Computed values

Within r²SCAN, Ta6C5N (Amm2) is found to have a density of 13.31 g/cm³, a mean distance to the nearest neighbour of 2.133 Å, a lattice constant a of 5.945 Å, a lattice constant b of 9.011 Å, a lattice constant c of 5.401 Å and a mean distance from N to its 5 nearest neighbours of 2.169 Å. Ge substituting for P in LaCrP2O8 (P-3) (1 in 6) was studied in GGA-PBEsol, where its substitution energy equals 3.88 eV. Pb substituting for Al in Ca4Al6O13 (I-43m) (1 in 12) was studied in mBJ, where its net spin moment of the cell equals 1 μB and its largest spin moment on one atom equals 0.176 μB. The neutral Va_P defect (6-fold site) in La2Pd4P3 (C2) (36-atom cell) was studied in r²SCAN, where its mean outward shift of the defect site's first shell of neighbours equals -0.007 Å and its largest shift of a host atom equals 0.195 Å. Within r2SCAN+rVV10, Zr2Ge(100) (I4/mmm) (5.8 Å film) is found to have a calculated band gap of 0.00 eV. Within OFR2, the Ni_Ga defect in wurtzite GaAs (P6_3mc) (1 in 18) (remark: doubtful: it includes the strain energy of another functional's geometry) is found to have a substitution energy of 1.51 eV. Within AM05, Ba2SiS4 (P2_1/m) is found to have a calculated widest gap near the Fermi level of 3.127 eV and a calculated gap between filled and empty levels of 3.127 eV. Se substituting for N (next to 4 Hf, 1 Nb and 1 Zr) in HfZr3NbN5 (I4mm) (1 in 25) was studied in GGA-PBEsol (remark: doubtful), where its substitution energy equals 4.45 eV. ScHf2Zr3N6(010) (C2/m) (4.8 Å film) was studied in HSE, where its calculated band gap equals 0.00 eV. Within MACE-MPA-0 (machine-learned potential), Y4Ag4TeSe7 (P3m1) is found to have a shear modulus (Hill average) of 14.09 GPa, a Young's modulus (Hill average) of 39.10 GPa, a highest zone-centre vibration of the computed cell of 182.1 cm⁻¹, a Poisson's ratio (Hill average) of 0.387, a longitudinal speed of sound in a polycrystal of 3.549 km/s and a transverse speed of sound in a polycrystal of 1.523 km/s. Ta2NbWC2(11-20) (P3m1) (6.2 Å film) was studied in HSE (remark: doubtful: it includes the strain energy of another functional's geometry), where its surface energy equals 3.79 J/m². Within DFT-LDA, a sheet of α-MgCl2 (R-3m) (2 layers) is found to have a cleavage energy of 0.17 J/m². Measurements on TaO2 (P42/mnm) find a band gap of 0.3 eV (film, spectroscopic ellipsometry). Within HSE, TaO2(001) (P2_1/c) (5.1 Å film) is found to have a calculated smallest direct gap of 1.630 eV. Within EAM (force field), FePt2Au(11-20) (R-3m) (4.1 Å film) is found to have a surface energy of 2.19 J/m². YRh2Sn(100) (I4/mmm) (6.7 Å film) was studied in r²SCAN, where its mean distance to the nearest neighbour equals 2.743 Å, its distance between the film's outermost nuclei equals 4.816 Å and its shortest distance between two atoms equals 2.635 Å. A 2D slab of TaPtSe5 (Cmcm) (1 layer) was studied in N12-SX, where its calculated band gap equals 0.00 eV.